Simulation summary

We ran rSCAN on CdHgBe2Te4 [P3m1] and found that its calculated bandgap energy is 0.91 eV.
When Ba2BN2Cl [R-3m] is calculated with HSE06, the calculated bandgap energy is 3.24 eV.
When CaAg2Ge2 [Fmmm] is calculated with r2SCAN, the calculated bandgap energy is 0.00 eV.
When CdZn3SeTe3 [R3m] is calculated with BEEF-vdW, the calculated bandgap energy is 0.72 eV.
We ran PBEsol on In2Ga3P3As2 [R3m] (+1.5% biaxial strain in the (11-20) plane) and found that its calculated bandgap energy is 0.00 eV.
We ran LDA on half-Heusler ZrIrSb ((001) in-plane biaxial strain of -3.6%) and found that its calculated bandgap energy is 1.23 eV. As measured, unstrained ZrIrSb (F-43m) has an optical gap of 1.9 eV (diffuse reflectance).
We ran evGW@r2SCAN on delafossite CuInO2 [R-3m] (+0.5% strain applied along the [0001] axis) and found that its calculated bandgap energy is 2.07 eV.
We ran r2SCAN0 on Cs2I5Cl [R-3m] and found that its calculated bandgap energy is 3.17 eV.
We ran mBEEF on AgCu2PS4 [Pmn2_1] (+1.6% (001) biaxial strain, out-of-plane dimension fixed) and found that its calculated bandgap energy is 1.60 eV.
We ran DD-r2SCANH on Ba2CaWO6 [C2/m] (-1% strain applied along the [001] axis) and found that its calculated bandgap energy is 5.29 eV. In experiments on unstrained Ba2CaWO6 (I4/m), the band gap is 3.6 eV (powder, diffuse reflectance).
When CaZrTeO6 [P312] is calculated with AM05, the calculated bandgap energy is 2.81 eV.
We ran r2SCAN on AgBr [P42/mnm] and found that its calculated bandgap energy is 1.66 eV. In experiments on AgBr (phase not stated), the band gap is 2.71 eV (4.2 K, indirect, optical absorption).
We ran HSE06 on MgZn2O3 [I4/mmm] and found that its calculated bandgap energy is 3.38 eV. In the lab, MgZn2O3 (alloy, P63mc) shows a band gap of 3.99 eV (film, optical transmission).
When Sc3AgGa2 [P4/mmm] is calculated with HSEsol, the calculated bandgap energy is 0.00 eV.
When Cd4Hg2S4TeSe [P1] (+4.5% (001) biaxial strain, out-of-plane dimension fixed) is calculated with LDA, the calculated bandgap energy is 0.00 eV.
When TiNb [Imma] is calculated with PBEsol, the calculated bandgap energy is 0.00 eV.
When SrCuGe [P6_3/mmc] (+1.6% (11-20) biaxial strain, out-of-plane dimension fixed) is calculated with HSE06, the calculated bandgap energy is 0.00 eV.
When AlGeP [P3m1] is calculated with RS-DDH, the calculated bandgap energy is 1.16 eV.
When F [C2/m] is calculated with HSE06+D3, the calculated bandgap energy is 6.15 eV.
When Mg3Rh2PtIn3 [P-62m] is calculated with HISS, the calculated bandgap energy is 0.00 eV.
We ran HSE06 on Ca3Tl3SeS2Cl3 [Cm] (+1% strain applied along the [100] axis) and found that its calculated bandgap energy is 3.24 eV.
We ran HSE06 on Al4NPAs2 [Pm] and found that its calculated bandgap energy is 0.41 eV.
When Mg2Cd3S4Te [R3m] (keeping the Mg2Zn3S4Te lattice) is calculated with PBEsol, the calculated bandgap energy is 0.42 eV.
When InAlTe3 [Cc] is calculated with HSE06, the calculated bandgap energy is 1.62 eV.
We ran r2SCAN+D4+SOC on FrRbAg2TeSe [C2/m] and found that its calculated bandgap energy is 0.56 eV.
When Al3P2As [I-4m2] (+1% biaxial strain in the (110) plane, other dimensions held) is calculated with HSE06@PBE, the calculated bandgap energy is 2.14 eV.
When Cd3GeN [Pm-3m] (keeping the Mg3GeN lattice) is calculated with HSE06, the calculated bandgap energy is 0.00 eV.
When TiPtS2Se2 [C2/m] (keeping the SnPtS2Se2 lattice) is calculated with HSE06, the calculated bandgap energy is 0.78 eV.
When Sc4NbTe4 [C2/m] (keeping the Sc4SbTe4 lattice) is calculated with LDA, the calculated bandgap energy is 0.00 eV.
When Zn3Ag3Al2 [P-62m] is calculated with BEEF-vdW, the calculated bandgap energy is 0.00 eV.
When SnS2 [Fd-3m] is calculated with DD-RSH-CAM, the calculated bandgap energy is 2.54 eV. Experiment gives SnS2 (hexagonal, P-3m1) a band gap of 2.3 eV.
We ran HISS on PbSiP2 [I-42d] and found that its calculated bandgap energy is 0.31 eV.